* L12 NbCo3, 7.5 GPa: DFT-PBEsol lattice constant a 3.551 Å, density 10.01 g/cm³, mean distance to the nearest neighbour 2.511 Å
* monoclinic hafnium(IV) oxide [P21/c, no. 14], 2.5 GPa: DFT-PBEsol lattice constant a 5.072 Å, lattice constant b 5.186 Å, lattice constant c 5.221 Å, density 10.32 g/cm³, mean distance to the nearest neighbour 2.073 Å, shortest distance from Hf to its first shell of neighbours 2.044 Å [lab value: HfO2 (P21/c): a = 5.117, b = 5.175, c = 5.291 Å (on the paper's own axes); HfO2 (monoclinic, baddeleyite type, P21/c) at ambient pressure: density = 10.108 g/cm³ (298 K, X-ray density)]
* Gd3Pt6Ga2 [Im-3m, no. 229]: PBE+U lattice constant a 9.577 Å
* HfTiN2 [Pmmn, no. 59], (001)-plane biaxial strain: +1.5%: DFT-PBEsol lattice constant a 3.140 Å, lattice constant b 4.437 Å, lattice constant c 6.098 Å, density 9.942 g/cm³, mean distance to the nearest neighbour 2.161 Å, shortest distance from Ti to its first shell of neighbours 2.129 Å
* KCaWNbO6 [F-43m, no. 216]: DFT-r2SCAN lattice constant a 7.936 Å, density 6.005 g/cm³, mean distance to the nearest neighbour 2.135 Å, shortest distance from W to its first shell of neighbours 1.961 Å, longest distance from W to its first shell of neighbours 1.961 Å
* Pr3Ni3Pb4 [I-43d, no. 220]: DFT-PBE lattice constant a 9.896 Å
* Cd3Zn3S4Se2 [P3m1, no. 156]: DFT-PBE lattice constant a 4.074 Å, lattice constant c 20.21 Å, density 4.685 g/cm³, mean distance to the nearest neighbour 2.454 Å, shortest distance from Zn to its first shell of neighbours 2.348 Å, longest distance from Zn to its first shell of neighbours 2.496 Å
* Ta3V7P6 [P-62m]: DFT-PBE lattice constant a 7.120 Å, lattice constant c 4.870 Å
* Ni7Au [P4/mmm, no. 123], (001)-plane biaxial strain: -1.5%: DFT-PBE lattice constant a 5.081 Å, lattice constant c 3.621 Å, density 10.80 g/cm³, mean distance to the nearest neighbour 2.478 Å, shortest distance from Ni to its first shell of neighbours 2.427 Å, longest distance from Ni to its first shell of neighbours 2.654 Å
* α-quartz silicon(IV) oxide, 3 GPa: DFT (LDA) lattice constant a 4.748 Å, lattice constant c 5.288 Å, density 2.900 g/cm³, mean distance to the nearest neighbour 1.610 Å, shortest distance from O to its first shell of neighbours 1.610 Å, longest distance from O to its first shell of neighbours 1.618 Å [lab value: SiO2 (P3221) at ambient pressure: a = 4.916, c = 5.408 Å (298 K, diffraction); SiO2 (α-quartz (low quartz), P3121) at ambient pressure: density = 2.65 g/cm³]
* Sn3GeO4 [C2/m, no. 12]: rev-vdW-DF2 lattice constant a 24.18 Å, lattice constant b 4.518 Å, lattice constant c 5.231 Å, density 5.842 g/cm³, mean distance to the nearest neighbour 2.078 Å, β of the conventional cell 101.4 °
* open-framework Si (Si24) [Cmcm]: DFT-PBEsol lattice constant a 3.826 Å, lattice constant b 10.70 Å, lattice constant c 12.66 Å, density 2.161 g/cm³, mean distance to the nearest neighbour 2.340 Å, shortest distance from Si to another atom 2.336 Å [lab value: a = 3.818, b = 10.692, c = 12.637 Å (powder X-ray diffraction, on the paper's own axes), density = 2.163 g/cm³ (Si24)]